Computed values

At the HSE06@PBE level, an isolated sheet of ordered GaTe$_{0.5}$Se$_{0.5}$ [P$\bar{3}$m1] (1-layer) shows a computed E$_{g}$ (direct) of 1.920 eV. As measured, GaTe0.5Se0.5 (alloy, monoclinic, C2/m) has a band gap of 1.8 eV (nanostructure, photoluminescence). At the GGA-PBEsol level, ZrNbC$_{2}$ [R$\bar{3}$m] shows an a-axis length of 3.211 Å and a unit-cell parameter c of 15.79 Å. According to GGA-PBEsol, HgZnSSe(11$\bar{2}$0) [P3m1] (8.1-Å-thick slab) has a γ$_{surf}$ of 0.25 J/m². At the LDA level, a neutral vacant Tl site (site 1 of 2) in Mg$_{3}$Hf$_{3}$Tl$_{2}$ [Amm2] (32-atom simulation cell, with respect to the elemental phases) shows a formation enthalpy of 2.61 eV. According to r²SCAN, S substituting for N (next to 2 Nb and 4 Ta) in Nb2TaCN2 [I4mm] (1 in 10) has an a-axis length of 3.181 Å, a unit-cell parameter c of 13.43 Å, an average distance from the dopant site to its 6 nearest neighbors of 2.502 Å and a change in average atomic volume of 3.215 %. At the MACE-MPA-0 (machine-learned potential) level, Co substituting for Si (next to 2 Ge and 2 Si) in Si$_{2}$CGe [Pmm2] (1/16 substitution) shows a substitution energy of -1.33 eV. At the GGA-PBEsol level, a neutral Al vacancy (next to 6 Al and 6 Cu) in η2-AlCu [C2/m] (30-atom cell) shows a density of states within about 0.4 eV of the Fermi energy of 0.236 states/eV per atom. At the EAM (force field) level, TaMo$_{2}$ [Fmmm] shows an average volume per atom of 16.3 A^3/atom.